First-principles data

GGA-PBEsol predicts that hexagonal columbium carbide (NbC) [P-6m2] has a theoretical bandgap of 0.0 eV. As measured, NbC (phase not stated) has a band gap of 0 eV (a metal, no gap).
rMS-RPBEl predicts that monoclinic hafnium zirconium titanium germanide HfZrTi2Ge2 [P2_1/m] ((2,2) superlattice) (remark: doubtful: it includes the strain energy of another functional's geometry) has a ΔE_f of -0.8 eV per atom.
SevenNet-l3i5 (machine-learned potential) gives monoclinic lanthanum yttrium tantalum oxide LaYTa2O8 [Cm] ((1,1) superlattice) a Voigt–Reuss–Hill shear modulus of 60.45 GPa, a Hill Young's modulus E_H of 153.1 GPa, a Γ-point frequency of the computational cell's topmost phonon branch of 841.5 cm-1, a Poisson's ratio from the Hill-averaged bulk and shear moduli of 0.266, a polycrystalline longitudinal sound velocity of 5.137 km s⁻¹ and a transverse acoustic velocity v_T in polycrystalline form of 2.899 km s⁻¹.
r2SCAN meta-GGA predicts that tetragonal barium strontium cadmium antimonide BaSrCd2Sb4 [P4mm] ((1,1) superlattice) has a ΔE_f of -0.7 eV per atom.
rev-vdW-DF2 predicts that monoclinic Sn2Ge2SSe3 [Pm] ((4,4) superlattice) has a direction-averaged hole mass m_h (harmonic mean) of 0.240 m_0.
HSE06 hybrid DFT predicts that tetragonal Ta-V compound Ta2V [P4/mmm] has a ΔE_f of 0.0 eV per atom.
r2SCAN meta-GGA predicts that quaternary Heusler MnFeCoGa ((1,1) superlattice) has a ΔE_f of -0.1 eV per atom.
r2SCAN meta-GGA predicts that orthorhombic La-Ni-In compound LaNi2In [Pmma] has a cell parameter a of 5.271 Å, a b of 4.100 Å, a length of lattice vector c of 7.159 Å, a ρ of 7.967 g/cm3, an average nearest-neighbor distance of 2.610 Å and a mean In–neighbor distance (4 nearest neighbors) of 2.688 Å.
HSE06 hybrid DFT gives tetragonal Ti2Tc2NiPdAl2 [P-4m2] ((2,2) superlattice) (remark: doubtful: it includes the strain energy of another functional's geometry) a ΔE_f of -0.8 eV per atom.
GGA-PBEsol predicts that orthorhombic iron cobalt carbide FeCoC [P2_12_12] ((2,2) superlattice) has a net magnetic moment μ of 0.5 μ_B/atom.
MS-PBEl predicts that tetragonal CrFeSiGe [P4/nmm] ((1,1) superlattice) (remark: doubtful: it includes the strain energy of another functional's geometry) has a ΔE_f of 0.0 eV per atom.
PET-OMat-S (machine-learned potential) predicts that tetragonal Fe-Co-Ni-W compound Fe2CoNi4W [P4/mmm] ((2,2) superlattice) has a ΔE_f of 0.0 eV per atom.
OFR2 gives HgSbAs [R3m] a density of states within about 0.4 eV of the Fermi energy of 0.302 states/eV per atom.
GGA-PBEsol gives orthorhombic Cr-Co-Al-Ga compound Cr2Co2AlGa [Aem2] ((2,2) superlattice) a ΔE_f of -0.2 eV per atom.
r2SCAN meta-GGA predicts that CeZrS4 [P4/nmm] (2 + 2 superlattice) has a ρ of 4.552 g/cm3, an average nearest-neighbor distance of 2.747 Å, a cell parameter a of 4.513 Å, a length of lattice vector c of 12.88 Å, a mean Ce–neighbor distance (8 nearest neighbors) of 2.816 Å and a mean Zr–neighbor distance (8 nearest neighbors) of 2.729 Å.
vdW-DF predicts that HfRh2P2 [P-3m1] has a density of states within about 0.4 eV of the Fermi energy of 0.503 states/eV per atom.
PET-OMAD-S (machine-learned potential) gives tetragonal barium strontium zinc silicide BaSrZn2Si2 [P4mm] a bulk elastic modulus of 41 GPa.
GGA-PBEsol predicts that tetragonal Mn-Co-Sn compound MnCo2Sn [P4/mmm] has a cell parameter a of 4.062 Å, a length of lattice vector c of 3.137 Å, a ρ of 9.352 g/cm3, an average nearest-neighbor distance of 2.566 Å and a mean Mn–neighbor distance (14 nearest neighbors) of 2.735 Å.
HSEsol gives trigonal francium potassium silver telluride FrKAg2Te2 [P-3m1] a direction-averaged hole mass m_h (harmonic mean) of 0.199 m_0.
HSE06 hybrid DFT gives Ca6SeTeS4 [C2] a mean Ca–neighbor distance (6 nearest neighbors) of 2.935 Å.
r2SCAN meta-GGA predicts that orthorhombic V-Ru-Pt compound V2RuPt [Pmmm] ((4,4) superlattice) has a cell volume per atom of 14 Å3/atom.
BEEF-vdW predicts that orthorhombic Mn-Rh compound MnRh5 [Cmmm] has a density of states within about 0.4 eV of the Fermi energy of 1.208 states/eV per atom, a spin polarization around the Fermi energy of 25.73 % and a largest atomic spin magnetic moment of 2.883 μB.
GGA-PBEsol predicts that delafossite copper(I) gallium oxide [R-3m] has a cell volume per atom of 11 Å3/atom. In the lab, CuGaO2 (R-3m) shows a volume of 11.32 Å³/atom (diffraction).
r2SCAN meta-GGA gives rhombohedral cobalt copper nickel silicide CoCuNiSi3 [R3m] a ρ of 5.713 g/cm3, an average nearest-neighbor distance of 2.297 Å, a cell parameter a of 3.772 Å, a length of lattice vector c of 18.79 Å and a mean Cu–neighbor distance (10 nearest neighbors) of 2.535 Å.
r2SCAN meta-GGA predicts that tetragonal cerium tin oxide CeSnO4 [P4/nmm] ((2,2) superlattice) has a m_e* of 0.34 m_0.
GGA-PBEsol predicts that Y2SnGe [C2/m] (2 + 2 superlattice) has a ΔE_f of -0.9 eV per atom.
r2SCAN meta-GGA predicts that monoclinic Cu4TiGeS6 [Cm] has a ρ of 4.266 g/cm3, an average nearest-neighbor distance of 2.256 Å, a cell parameter a of 6.494 Å, a b of 11.04 Å, a length of lattice vector c of 6.475 Å and a lattice angle β of the conventional cell of 108.1 deg.
r2SCAN meta-GGA gives cubic Nb-Ir-Ni compound NbIrNi4 [F-43m] a cell volume per atom of 12 Å3/atom.
r2SCAN meta-GGA predicts that LaGaTe2 [Pmn21] (remark: doubtful) has an index of refraction n for 589 nm light of 4.807.
RPA@r2SCAN predicts that Ca2AgO3 [C2/m] has a ΔE_f of -2.2 eV per atom.
r2SCAN meta-GGA gives cubic Pt-Cu compound PtCu3 [Pm-3m] (remark: doubtful: it includes the strain energy of another functional's geometry) a ΔE_f of -0.2 eV per atom. As measured, it has a formation enthalpy of -43.19 kJ/mol (powder, direct synthesis calorimetry).
r2SCAN meta-GGA gives trigonal Au-In compound Au2In3 [P-3m1] a ρ of 10.54 g/cm3, an average nearest-neighbor distance of 2.818 Å, a cell parameter a of 4.594 Å, a length of lattice vector c of 6.362 Å and a mean Au–neighbor distance (11 nearest neighbors) of 3.165 Å.